Calculated properties

DFT (r2SCAN) gives TaWNb2 (F-43m) (remark: without LO-TO splitting) a highest Γ-point phonon frequency of 227 cm-1. DFT (r2SCAN) gives fcc gold (at 6 GPa) an atomic volume of 17.2 Å³ per atom. Experimentally, Au (Fm-3m) at ambient pressure has a volume of 16.88 Å³/atom (293 K, diffraction). PET-OMAD-S (machine-learned potential) predicts that BaCd2P2 (P-3m1) has an elastic constant C44 of 30.95 GPa, an isotropic Poisson ratio (VRH) of 0.254, a longitudinal sound speed in the polycrystalline material of 4.136 km s⁻¹, a polycrystalline transverse sound velocity of 2.376 km s⁻¹ and a ΘD (elastic) of 269.6 K. Tersoff (force field) predicts that wurtzite zinc oxide (P6_3mc) (+2.25% biaxial strain in the (0001) plane) has an atomic volume of 12.1 Å³ per atom. Experiment gives unstrained ZnO (P63mc) a volume of 11.90 Å³/atom (293 K, diffraction). DFT-PBE predicts that AlBAs2 (R3m) (-2.25% biaxial strain in the (0001) plane) has a calculated electronic band gap of 0.22 eV. DFT-PBE predicts that zinc-blende SnGe (+0.8% biaxial strain in the (001) plane) has a N(E) within ~0.2 eV of EF of 0.060 states/eV per atom, a strain-induced change in total energy of 0.882 meV/atom and a mean in-plane stress (negative in compression) of 0.594 GPa. DFT (LDA) predicts that 3C-silicon carbide (-1% uniaxial strain along [001]) has a mh* (harmonic average over directions) of 0.505 m0, a strain-induced change in total energy of 1.036 meV/atom and a uniaxial tensile stress (negative in compression) of -3.250 GPa. In experiments on unstrained SiC (3C, F-43m), the hole mass is 0.45 m_e. AM05 gives ZrPdSi (F-43m) a formation energy of -0.82 eV atom⁻¹.